Computed values

Task: estimate the SevenNet-0 (machine-learned potential) result for U2CoPtSn [Pmc2_1, No. 26] (remark: doubtful: it relaxed to a cell whose proportions differ from the given one's by over 8%).
Answer: bulk modulus K 127 GPa

Task: estimate the r²SCAN result for Pb substituting for Al (PbAl) in YAP (YAlO3) (1 in 8).
Answer: a 5.489 Å, lattice parameter b 7.516 Å, lattice parameter c 5.247 Å, mean distance between the dopant and its 6 nearest neighbours 2.219 Å and atomic volume change ΔΩ/Ω_0 6.354 %

Task: estimate the r²SCAN result for the (311) facet of Co3Si [Pm-3m, No. 221] (10.4 Å film).
Answer: mean nearest-neighbor separation 2.284 Å, slab thickness between the outermost nuclei 8.872 Å and shortest interatomic distance 2.240 Å

Q: What does HISS+SOC give for the (101) facet of ordered Ba1.5Ca0.5Mg [P4/mmm, No. 123] (8.2 Å film)?
A: The theoretical band gap is 0.0 eV.

Q: What does PBEsol give for Mn substituting for Co (MnCo) in CoAl5 [I4/mcm, No. 140] (1 in 4)?
A: The a is 6.207 Å, the lattice parameter c is 9.577 Å, the mean distance between the dopant and its 10 nearest neighbours is 2.517 Å and the atomic volume change ΔΩ/Ω_0 is 0.847 %.

Q: What does r²SCAN give for Ga substituting for Nb (GaNb) in Nb2O5 [P-1, No. 2] (1 in 8)?
A: The total spin moment per cell is 2 μ_B and the max. atomic spin moment m_s is 0.992 μ_B.

Task: estimate the SevenNet-0 (machine-learned potential) result for YNbO4 [I4_1/amd, No. 141].
Answer: atomic volume 15 Å^3/atom
Measurements on YNbO4 (C2/c) find a volume of 12.36 Å³/atom (diffraction).

Q: What does HSE06 give for In substituting for Ge (InGe) (site 1 of 3) in ordered Sn0.125Ge0.875 [R3, No. 146] (1 in 28)?
A: The ΔE_sub is 0.4 eV.

Q: What does r²SCAN give for Fe substituting for Ru (FeRu) in Ru2Ni3PtAl6 [P4/mmm, No. 123] (1 in 8)?
A: The mean density of states in a window of roughly ±0.4 eV centred on E_F is 0.380 states/eV per atom.

Q: What does rMS-RPBEl give for a neutral Pt vacancy (site 1 of 3) in Pt5Cu3 [R-3m] (32-atom cell, Cu-rich) (remark: doubtful: it includes the strain energy of another functional's geometry)?
A: The E_f is 1.5 eV.

Task: estimate the r²SCAN result for W substituting for vanadium (W_{V}) (next to 4 Pt and 10 V) in V7Pt [I4/mmm, No. 139] (1 in 28).
Answer: ΔE_sub 0.2 eV

Q: What does r²SCAN give for orthorhombic PtSi [Pnma]?
A: The a is 5.601 Å, the lattice parameter b is 3.622 Å and the lattice parameter c is 5.944 Å.
When PtSi (Pnma) is measured, a = 5.577 Å (diffraction, on the paper's own axes).